When Sr2VO4 (I4/mmm) is measured, the electronic permittivity is 5.83 (polycrystal, 280 K, Lorentz fit to infrared reflectivity). According to r²SCAN+U and HSE06, Sr2VO4 (space group P21/c) has an electronic permittivity of 3.51, an ionic permittivity of 10.9, a refractive index of 1.87, a birefringence of 0.057, a reflectance below the gap of 0.092 and an electronic polarisability of 11.5 Å³ per formula unit.

According to r2SCAN, K1 La1 Na1 O5 Ta1 (space group P4/nmm) has an electronic permittivity of 3.29, an ionic permittivity of 9.70, a refractive index of 1.81, a birefringence of 0.060, a reflectance below the gap of 0.084 and an electronic polarisability of 14.4 Å³ per formula unit.

According to r²SCAN+U and HSE06, Mn1 O3 Sc1 (space group P21/c) has an electronic permittivity of 5.01, an ionic permittivity of 19.7, a refractive index of 2.24, a birefringence of 0.190, a reflectance below the gap of 0.146 and an electronic polarisability of 7.20 Å³ per formula unit.

According to r²SCAN+rVV10 and HSE06, Cl4 Cu1 Rb2 (space group Cmce) has an electronic permittivity of 2.94, an ionic permittivity of 3.08, a refractive index of 1.72, a birefringence of 0.030, a reflectance below the gap of 0.069 and an electronic polarisability of 18.1 Å³ per formula unit.

At the r2SCAN level, Cr2 Mo1 Si6 (space group C222) shows an electronic permittivity of 27.0, an ionic permittivity of 28.1, a refractive index of 5.20, a birefringence of 0.428, a reflectance below the gap of 0.459 and an electronic polarisability of 23.5 Å³ per formula unit.

At the HSE06 level, B2 Ca1 O4 (space group Pbcn) shows an electronic permittivity of 2.64, a refractive index of 1.62, a birefringence of 0.129, a reflectance below the gap of 0.057 and an electronic polarisability of 6.49 Å³ per formula unit.

At the HSE06 level, Ba1 C2 Ni1 (space group Amm2) shows an electronic permittivity of 9.03, a refractive index of 3.01, a birefringence of 0.704, a reflectance below the gap of 0.251 and an electronic polarisability of 10.9 Å³ per formula unit.

According to r²SCAN+U and HSE06, Ca2V3O8 (space group C2/m) has an electronic permittivity of 4.33, an ionic permittivity of 16.4, a refractive index of 2.08, a birefringence of 0.389, a reflectance below the gap of 0.123 and an electronic polarisability of 19.7 Å³ per formula unit.

According to HSE06, Ba1 F4 O1 Rh1 (space group Pbcm) has an electronic permittivity of 14.2, a refractive index of 3.77, a birefringence of 4.358, a reflectance below the gap of 0.337 and an electronic polarisability of 19.2 Å³ per formula unit.

At the HSE06 level, Co2 Mg1 O8 V2 (space group C2/m) shows an electronic permittivity of 4.17, a refractive index of 2.04, a birefringence of 0.137, a reflectance below the gap of 0.117 and an electronic polarisability of 17.5 Å³ per formula unit.

When Na2CO3 (phase not stated) is measured, the refractive index is 1.535 (single listed value). At the HSE06 level, alpha-Na2CO3 shows an electronic permittivity of 2.16, a refractive index of 1.47, a birefringence of 0.130, a reflectance below the gap of 0.036 and an electronic polarisability of 4.81 Å³ per formula unit.

According to HSE06, Sr2SiSe4 (space group Ama2) has an electronic permittivity of 5.01, a refractive index of 2.24, a birefringence of 0.060, a reflectance below the gap of 0.146 and an electronic polarisability of 27.0 Å³ per formula unit.

As measured, Ca3SiO5 (R3m) has a refractive index of 1.718 (hatrurite, at 589 nm, along c) and a size of the birefringence of 0.006 (hatrurite, at 589 nm, approximate value, natural mineral). At the HSE06 level, rhombohedral alite (Ca3SiO5) shows an electronic permittivity of 2.90, a refractive index of 1.70, a birefringence of 0.003, a reflectance below the gap of 0.067 and an electronic polarisability of 11.3 Å³ per formula unit.

At the HSE06 level, In1 Ir2 Sb1 Ta2 (space group I-42d) shows an electronic permittivity of 15.8, a refractive index of 3.97, a birefringence of 0.007, a reflectance below the gap of 0.357 and an electronic polarisability of 23.6 Å³ per formula unit.

At the HSE06 level, KB3SeO7 (space group P21/c) shows an electronic permittivity of 2.27, a refractive index of 1.51, a birefringence of 0.046, a reflectance below the gap of 0.041 and an electronic polarisability of 12.5 Å³ per formula unit.

According to r2SCAN, Ag2ZnSiS4 (space group Pmn21) has an electronic permittivity of 5.81, an ionic permittivity of 2.67, a refractive index of 2.41, a birefringence of 0.100, a reflectance below the gap of 0.171 and an electronic polarisability of 24.4 Å³ per formula unit.

At the r2SCAN level, Hg1 Mg1 S4 Zn2 (space group I-42m) shows an electronic permittivity of 5.52, an ionic permittivity of 4.37, a refractive index of 2.35, a birefringence of 0.018, a reflectance below the gap of 0.162 and an electronic polarisability of 25.0 Å³ per formula unit.

At the HSE06 level, Ag3 Bi1 S3 (space group R3c) shows an electronic permittivity of 7.73, a refractive index of 2.78, a birefringence of 0.101, a reflectance below the gap of 0.222 and an electronic polarisability of 26.4 Å³ per formula unit.

According to r²SCAN and HSE06, K3 O8 V2 Yb1 (space group P-3m1) has an electronic permittivity of 3.08, a refractive index of 1.75, a birefringence of 0.007, a reflectance below the gap of 0.075, an electronic polarisability of 21.9 Å³ per formula unit and a highest polar longitudinal frequency of 1013 cm-1.

At the r²SCAN and r²SCAN+rVV10 level, K1 P1 (space group P212121) shows an electronic permittivity of 5.71, an ionic permittivity of 3.53, a refractive index of 2.39, a birefringence of 0.647, a reflectance below the gap of 0.168 and an electronic polarisability of 7.93 Å³ per formula unit.

Measurements on RbClO3 (R3m) find a refractive index of 1.484 (powder, at 589 nm, along c, grain immersion in white light). According to HSE06, RbClO3 (space group R3m) has an electronic permittivity of 2.34, a refractive index of 1.53, a birefringence of 0.113, a reflectance below the gap of 0.044 and an electronic polarisability of 6.38 Å³ per formula unit.

According to r2SCAN, RbLiSO4 (space group P21/c) has an electronic permittivity of 2.22, an ionic permittivity of 3.61, a refractive index of 1.49, a birefringence of 0.004, a reflectance below the gap of 0.039 and an electronic polarisability of 7.23 Å³ per formula unit.

According to HSE06, BiNiO(AsO4) (space group P-1) has an electronic permittivity of 4.12, a refractive index of 2.03, a birefringence of 0.095, a reflectance below the gap of 0.116 and an electronic polarisability of 12.7 Å³ per formula unit.

At the r²SCAN and HSE06 level, Cr5 Ga1 S8 (space group Cm) (remark: has imaginary modes) shows an electronic permittivity of 8.86, a refractive index of 2.98, a birefringence of 0.280, a reflectance below the gap of 0.247, an electronic polarisability of 44.3 Å³ per formula unit and a highest polar longitudinal frequency of 397 cm-1.